First-principles data

Measurements on BaZrN2 (P4/nmm) find a = 4.161, c = 8.392 Å (powder, diffraction). We ran r²SCAN on BaZrN2 (P4/nmm) and found that its unit-cell parameter a is 4.170 angstrom, its c-axis lattice parameter is 8.402 angstrom, its density ρ is 5.831 g/cm³ and its average nearest-neighbour interatomic distance is 2.236 angstrom.

When VNO2F6 (Cmmm) is calculated with vdW-DF2, the formation enthalpy is -2.15 eV per atom.

We ran r²SCAN on Zr2AuZn (P4/mmm) and found that its DOS within ~0.2 eV of EF is 0.937 states/eV per atom, its average vF is 3.667 10⁵ m/s, its direction-averaged Drude plasma frequency is 5.105 eV, its basal-plane Drude plasma energy ħω_p is 5.339 eV, its Drude ħω_p (c-axis component) is 4.601 eV and its ρ × λ (directional average) is 9.672 10⁻¹⁶ Ω m².

We ran MS1 on TaSi2C3 (P3m1) and found that its mean atomic volume is 11.7 Å³ per atom.

When KNaLiVTe4 (I-4) is calculated with GGA-PBEsol, the elastic stiffness constant C44 is 3.40 GPa.

When GaAl2Bi3 (Pmn21) is calculated with PET-OMat-S (machine-learned potential) (remark: without LO-TO splitting), the highest-frequency Γ mode without LO–TO splitting is 287 1/cm.

We ran GGA-PBEsol on CdHgZnSe3 (Imm2) and found that its formation enthalpy is -0.47 eV per atom.

We ran WC on Mo2AuC (R-3m) (on the lattice of Nb2AuC) and found that its DOS within ~0.2 eV of EF is 0.723 states/eV per atom and its average vF is 3.675 10⁵ m/s.

When CsIn5Bi2 (P3m1) (constrained to the CsNa5Bi2 lattice) is calculated with GGA-PBEsol (remark: without LO-TO splitting), the highest-frequency Γ mode without LO–TO splitting is 144 1/cm.

We ran PBEsol+SOC on Co4Mn3Fe (Im-3m) and found that its DOS within ~0.4 eV of EF is 0.807 states/eV per atom, its maximum site-projected spin moment is 2.818 Bohr magnetons and its maximum absolute m_orb over all atomic sites is 0.054 Bohr magnetons.

We ran HSE06 on SbScO3 (R3m) (remark: doubtful) and found that its harmonic mean of the directional hole effective masses is 1.786 m₀.

We ran rSCAN on NbGa (Cmcm) (under biaxial strain of -0.5% in the (010) plane) and found that its calculated electronic band gap is 0.00 eV.